DFT results

* beta-TaNO in #14, (001) surface, 7.7 Å thick film: r2SCAN calculated smallest direct gap 2.320 eV [expt.: bulk TaNO (P21/c): smallest direct gap = 2.67 eV (powder, optical)]
* HfPtS2Te2 in Pm, sheet, 1 layer: PBEsol electronic DOS in a window of about ±0.2 eV centered on the Fermi energy 0.308 states/eV per atom
* ordered Cd₀.₅Zn₀.₅Te in #156, (112̄0) surface, 6.6 Å thick film: PBE calculated band-gap energy 2.04 eV
* Al₃InGa₂N₆ in #1, neutral missing N atom (site 4 of 6), cell size N_atoms = 36: r2SCAN calculated largest energy gap near the Fermi level 1.932 eV, calculated HOMO-LUMO energy gap ΔE_HL 0.085 eV